Calculated properties

## rock-salt PbSe (space group Fm-3m)
GGA-PBEsol results
volume: 28.3 Å³/atom
measured: volume 28.67 Å³/atom (298 K, diffraction)

## alpha-cristobalite germanium dioxide
SevenNet-l3i5+D3(BJ) (machine-learned potential) results
volume: 14.6 Å³/atom
measured: GeO2 (P42/mnm): volume 9.20 Å³/atom (diffraction)

## Co2SSe (space group P3m1)
rev-vdW-DF2 results
volume: 16.5 Å³/atom

## Hf5Co4Ni (space group P4/mmm), +3% biaxial strain in the (001) plane
GGA-PBEsol results
volume: 15.5 Å³/atom